DFT results

Formula; Symmetry; System; Functional; Remark; Result; observed
half-Heusler LaPtBi; F-43m; -; GGA-PBEsol; -; incompressibility 88 GPa; -
Co3Mo2Pd3; #47; using the Mo2Co3Ni3 cell parameters; GGA-PBEsol; -; "average nearest-neighbor distance 2.469 Å; Pd-site bond length averaged over the 12 nearest neighbours 2.529 Å"; -
InTl; #227; -; PET-MAD-S 1.6 (machine-learned potential); -; total energy with respect to the R-3m-ordered phase 1.107 meV/atom; -
Sc3YIn2Ga3N9; P31m; -1% uniaxial strain along [1-100]; GGA-PBEsol; doubtful; hole eff. mass (directional harmonic avg.) 0.844 m₀; -
S2Se2VW; #156; -; PBE+D3(BJ); -; net magnetic moment μ 0.14 μB/atom; -
ScYGaN3; C2/c; -; r²SCAN; -; V/N 12.0 Å^3/atom; -
AgF6MnNa2; #225; -; LDA; -; calculated bandgap 0.00 eV; -
ordered AlSe0.75S0.25; #156; -; PBE+D3(BJ); -; calculated minimum direct band gap 2.194 eV; -
Al2O3; #148; -1.5% (0001) biaxial strain; SevenNet-0 (machine-learned potential); -; V/N 9.0 Å^3/atom; unstrained Al2O3 (R-3c): volume 8.50 Å³/atom (diffraction)
Ni5SnZn4; #123; -; GGA-PBE; -; V/N 12.9 Å^3/atom; -
PbZn2N2; P2/m; -; PET-OMat-S (machine-learned potential); -; "arithmetic mean of the Voigt and Reuss shear moduli 41.82 GPa; Hill-averaged Young's modulus 101.0 GPa; Poisson's ratio from the Hill-averaged bulk and shear moduli 0.208; longitudinal sound speed in the polycrystalline material 3.798 km s⁻¹; polycrystalline transverse sound velocity 2.306 km s⁻¹; Debye temperature derived from elastic moduli 304.6 K"; -
Si3GeO8; Pmmm; +1.5% uniaxial strain along [100]; LDA (VWN); -; calculated bandgap 3.84 eV; -
CrCu8O6; #185; -; PBE+U; -; largest local spin magnetic moment μ_spin 3.430 Bohr magnetons; -
AsIInSc; #187; pressurized to 3 GPa; vdW-DF-C09; -; V/N 27.9 Å^3/atom; -
C4Cr3Mo3; #38; -; GGA-PBE; -; E_f 0.19 eV atom⁻¹; -
Al2FeNi2Zn; #6; +2% axial strain along [001] at fixed cross-section; PET-OMat-S (machine-learned potential); -; "E_strain 3.858 meV/atom; σ (uniaxial, tension positive) 5.074 GPa"; -
BGaP2; #156; +0.8% (0001) biaxial strain; PET-OMat-S (machine-learned potential); -; "E_strain 1.395 meV/atom; ⟨σ∥⟩ (tension positive) 1.711 GPa"; -
WPF; P-6m2; -; LDA; -; electronic DOS in a window of about ±0.2 eV centered on the Fermi energy 0.886 states/eV per atom; -
ordered In0.25Ga0.75P; #6; -; GFN1-xTB (tight binding); -; V/N 23.2 Å^3/atom; -
Pt3ReS6Se2; #10; -; GGA-PBE; -; "electronic DOS in a window of about ±0.4 eV centered on the Fermi energy 0.398 states/eV per atom; spin polarization around the Fermi energy -0.40 %; largest local spin magnetic moment μ_spin 1.069 Bohr magnetons"; -
O5TiW; #38; +1.2% (010) biaxial strain; PBEsol+U; -; V/N 13.2 Å^3/atom; -
Li2TiO3; Immm; +3.38% shear strain between [001] and [100]; GGA-PBEsol; -; "average nearest-neighbor distance 1.967 Å; shortest bond length from O to its first coordination sphere 1.956 Å; longest O bond length in the first coordination shell 2.252 Å"; -
Ir3Ru7; #156; -; GGA-PBEsol; -; V/N 13.5 Å^3/atom; -
GaLa2O6Ti; #123; -; r²SCAN; -; "electronic DOS in a window of about ±0.2 eV centered on the Fermi energy 0.268 states/eV per atom; spin polarization around the Fermi energy 63.78 %; largest local spin magnetic moment μ_spin 0.492 Bohr magnetons"; -